Calculations on a two-dimensional crystal of FeYF6 (C2/m, no. 12) (1L) with HSE yield a largest local spin magnetic moment μ_spin of 4.273 μB.

Calculations on In4Ag8YCe3 (Pm-3m, no. 221) with PET-OMat-S (machine-learned potential) yield a volume of 22.4 A^3/atom.

With PET-OMat-S (machine-learned potential), we obtain for NiV2Si2 (C2/m, no. 12) a volume of 12.8 A^3/atom.

With mTASK, we obtain for Mo3Ni2O8 (P63mc, no. 186) a largest local spin magnetic moment μ_spin of 1.759 μB. As measured, it has an ordered moment of 1.1 μB (hexagonal, polar honeycomb M2Mo3O8 type, single crystal, for Ni, 2 K, single-crystal neutron diffraction).

With r²SCAN+SOC, we obtain for an In_Sn center (next to 1 Ge and 3 Sn) in Sn5Ge7 (P3, no. 143) (1 of 15 replaced) a DOS within ~0.4 eV of EF of 0.117 states/eV per atom.

Calculations on a two-dimensional crystal of Mo3Ta2S5Se5 (Cm, no. 8) (1L) with r²SCAN+D3(BJ) yield a DOS within ~0.2 eV of EF of 0.393 states/eV per atom.

Calculations on Zn2Mg2Sr (I4/mmm, no. 139) with GGA-PBEsol yield a DOS within ~0.4 eV of EF of 0.594 states/eV per atom.

Calculations on the (110) surface of CoKRb2H6 (Fm-3m, no. 225) (film 5.9 angstroms in thickness) with r²SCAN yield an electron affinity of 0.99 eV.

With HSEsol+SOC, we obtain for the (100) surface of Zn2AuMg (I-4m2, no. 119) (film 10.1 angstroms in thickness) a calculated band gap of 0.00 eV.

With PBEsol+DMFT, we obtain for a Br_S center (4-fold site) in lacunar spinel AlV4S8 (F-43m, no. 216) (1 of 16 replaced) a highest long-lived on-site d-electron moment in the paramagnetic (PM) phase of 1.391 μB and a highest instantaneous on-site magnetic moment of the d electrons of 2.181 μB.

With GGA-PBEsol, we obtain for a Co_Au center (site 2 of 2) in AuCsF4 (C2/m, no. 12) (1 of 4 replaced) (remark: doubtful: it relaxed to a cell whose proportions differ from the given one's by over 8%) a total spin moment ms of the cell of 2 μB and a largest local spin magnetic moment μ_spin of 1.613 μB.

With r²SCAN, we obtain for Hf2IrAl3 (P63/mmc) a length of lattice vector a of 5.221 Å and a c lattice constant of 8.404 Å.

Calculations on a V_Zr^{0} center (next to 1 Ga, 12 Mn and 3 Zr) in GaMn8Zr3 (P3m1, no. 156) (36-site supercell) with HISS (remark: doubtful) yield a total spin moment ms of the cell of 73.22 μB.

With rVV10, we obtain for a sheet of Ta3Te2 (I4/mmm) (1 layer) a formation energy per atom of -0.07 eV per atom.

Calculations on the (11-20) surface of Mg2Cd3S4Te (R3m) (6.3 Å film) with optB88-vdW yield an electron affinity of 3.73 eV.

Calculations on the (11-20) surface of Ga2In3As2Sb3 (R3m, no. 160) (film 6.6 angstroms in thickness) with r²SCAN yield an electron affinity of 4.45 eV.

Calculations on the (010) surface of TaNbN (P21/m) (4.6 Å film) with PET-OMAD-S (machine-learned potential) yield a γ_surf of 2.79 J m⁻².

Calculations on In substituting for Sr in double perovskite Sr2AlTaO6 (Fm-3m) (1 in 8) with optB88-vdW (remark: doubtful: it includes the strain energy of another functional's geometry) yield a substitution energy of 6.27 eV.

Calculations on the (10-10) surface of YGa3Al2 (P-3m1) (11.7 Å film) with HSE yield a work function of 4.18 eV.

Calculations on the (110) surface of Mn2FePtNi2 (P4mm) (3.8 Å film) with HSE (remark: doubtful: the run may have ended in a false, metastable or unconverged electronic or spin state) yield a net spin moment of 2.38 μB per atom.

With HSE, we obtain for the (11-20) surface of Al2Ga2NP3 (P3m1, no. 156) (film 5.5 angstroms in thickness) an ionization energy of 6.07 eV.

Calculations on Os4Mo4V5Ta3 (P-43m, no. 215) with GGA-PBEsol yield a volume of 14.6 A^3/atom.

With HSE, we obtain for the (100) surface of InAu4Si (P-1, no. 2) (film 13.4 angstroms in thickness) (remark: doubtful: the cells may differ in a second way, such as a distortion that only some of them made, so their differences needn't come from the stated change) a work function of 4.47 eV.

Calculations on Ba2PI (R-3m, no. 166) with GGA-PBEsol yield a calculated band gap of 1.13 eV.

With HSE, we obtain for the (010) surface of Al2O3 (C2/c) (5.7 Å film) a calculated lowest direct bandgap of 5.086 eV. In the lab, bulk Al2O3 (sapphire, R-3c) shows a band gap of 9.25 eV.

With r²SCAN, we obtain for WZn2MnO6 (R3, no. 146) (remark: not the ground state) a length of lattice vector a of 5.216 Å and a c lattice constant of 13.97 Å.

With r²SCAN+SOC, we obtain for the (110) surface of Sn4Au5Cu (I4, no. 79) (film 5.9 angstroms in thickness) a work function of 4.40 eV.

Calculations on a V_As^{0} center in ordered HfAs0.5P0.5 (P63/mmc, no. 194) (32-site supercell) with HSE yield a DOS within ~0.4 eV of EF of 0.271 states/eV per atom.

Calculations on LaYBi2 (R-3m) with LDA yield a Debye temperature from elastic wave velocities of 207.6 K.

Calculations on a neutral La vacancy in LaPd6In (P4/mmm) (32-atom cell) with r²SCAN yield a calculated HOMO-LUMO energy gap ΔEHL of 0.000 eV.

With GGA-PBEsol, we obtain for the (11-20) surface of RhLa2 (R-3m, no. 166) (film 8.5 angstroms in thickness) a calculated band gap of 0.00 eV.

Calculations on Cl substituting for Se (next to 2 Ta and 1 W) in TaWS3Se (P1) (1 in 4) with LDA yield a DOS within ~0.4 eV of EF of 0.376 states/eV per atom.